Calculated properties

tellurium-I, (0001) plane strained biaxially by -0.8% | rev-vdW-DF2 (remark: without LO-TO splitting) | top zone-centre optical mode: 124 cm^-1 [lab value: unstrained Te (crystalline tellurium, P3121): highest zone-centre phonon = 142 cm⁻¹ (Raman scattering)]
TiZrSr₂O₆ (Amm2, no. 38) | rigid-ion Morse (force field) (remark: doubtful) | GH: 101.5 GPa | aggregate Young's modulus Y (VRH): 255.1 GPa | second-order elastic constant C11: 337.5 GPa | second-order elastic constant C12: 87.90 GPa | second-order elastic constant C13: 96.52 GPa | second-order elastic constant C33: 335.9 GPa
VAl3O6 (Pc) | r²SCAN | highest spin moment of any atom: 1.850 Bohr magnetons
Cu₃Rh (Cmme, no. 67), at 6 gigapascals | BLYP | mean atomic volume: 13 Å3/atom
SeMoO₆ (P4/mmm, no. 123), at 2.5 gigapascals | r²SCAN | mean atomic volume: 13 Å3/atom
cubic SrF2 (Fm-3m), +1% biaxial strain in the (110) plane | HSEsol | computed lowest direct bandgap: 8.998 eV
CoCuAl4 (P4/mmm), on the lattice of IrCuAl4 | TPSS | computed Eg: 0.0 eV
Cd6S5Se (P-3m1) | GGA-PBEsol (remark: doubtful) | electronic DOS in a window of about ±0.4 eV centered on the Fermi energy: 0.096 states/eV per atom
ordered MoSe₁.₂₅Te₀.₇₅ (P3m1, no. 156), (0001) plane strained biaxially by +2.4% | PBE+D3(BJ) | strain perpendicular to the (0001) plane: -1.005 %
hexagonal Laves phase Os₂Y, (0001) plane strained biaxially by -3% | PET-OMAD-S (machine-learned potential) | energy difference ΔE with respect to the unstrained lattice: 30.62 meV per atom | average in-plane stress (tensile positive): -10.23 GPa
InAgAsCl (P3m1, no. 156), (0001) plane strained biaxially by -1% | r²SCAN | energy difference ΔE with respect to the unstrained lattice: 1.472 meV per atom | average in-plane stress (tensile positive): -0.843 GPa
Ta₂HfC₃ (Immm, no. 71), (001) plane strained biaxially by -0.5% | r²SCAN | computed Eg: 0.0 eV